DFT results

With PBEsol, we obtain for ordered In0.5Al0.5N [P3m1] a calculated direct gap Eg,dir of 0.302 eV. In the lab, In0.5Al0.5N (alloy, wurtzite, P63mc) shows an optical gap of 2.56 eV (film, sputtered on sapphire, degenerate n-type 10^20-10^21 cm-3, Burstein-Moss shifted).
With HSE06@PBE, we obtain for ordered K0.5Li0.5TaO3 [R3] (+1.2% biaxial strain in the (0001) plane) a calculated direct gap Eg,dir of 4.452 eV.
With r2SCAN, we obtain for ScInAlN3 [P3m1] (+1.8% shear strain between [1-100] and [0001]) a calculated direct gap Eg,dir of 1.948 eV.
With mBJ, we obtain for TiO2 [P42/nmc] a calculated direct gap Eg,dir of 3.510 eV. When TiO2 (anatase, I41/amd) is measured, the smallest direct gap is 3.5 eV.
Calculations on sphalerite (ZnS) (+2% biaxial strain in the (111) plane) with GW (G0W0 from LDA) yield a calculated direct gap Eg,dir of 2.911 eV. When unstrained ZnS (zincblende, F-43m) is measured, the band gap is 3.7 eV (300 K).
With PBE+D3(BJ), we obtain for W2S3Se [P3m1] (+1.2% biaxial strain in the (0001) plane) a calculated direct gap Eg,dir of 1.281 eV.
Calculations on beta-Bi2O3 with PBEsol yield a calculated direct gap Eg,dir of 1.298 eV. When it is measured, the band gap is 2.58 eV (β, tetragonal).
With LDA, we obtain for ordered Sn0.5Si0.5O2 [I-4] a calculated direct gap Eg,dir of 3.244 eV.
Calculations on YInAlN3 [P3m1] (-2% biaxial strain in the (0001) plane) with GW (G0W0 from PBE) yield a calculated direct gap Eg,dir of 2.480 eV.
With HSE06@PBE, we obtain for MgZnGeO4 [Imma] a calculated direct gap Eg,dir of 3.864 eV.
Calculations on ordered In0.4Ga0.6N [R3m] with LDA yield a calculated direct gap Eg,dir of 0.269 eV. Experimentally, In0.4Ga0.6N (alloy, P63mc) has a band gap of 2.05 eV (film, optical transmission).
With HSE06@PBE, we obtain for ordered W0.25Mo0.75S2 [Pmm2] (-2% biaxial strain in the (010) plane) a calculated direct gap Eg,dir of 1.778 eV.
Calculations on ordered In0.5Ga0.5S0.5Se0.5 [R3m] (-3% uniaxial strain along [11-20]) with HSE06@PBE yield a calculated direct gap Eg,dir of 1.820 eV.
Calculations on ordered MgSn0.5Ge0.5O3 [R3] with r²SCAN0 yield a calculated direct gap Eg,dir of 6.527 eV.
Calculations on CsCu2Br3 [Cmcm] with PBE0+D4 yield a calculated direct gap Eg,dir of 4.064 eV. Experimentally, it has an optical gap of 3.89 eV (powder, photoluminescence excitation peak at room temperature).
With HSE06@PBE, we obtain for rock-salt PbS a calculated direct gap Eg,dir of 0.625 eV. Experimentally, it has a smallest direct gap of 0.41 eV (rocksalt, 300 K, direct).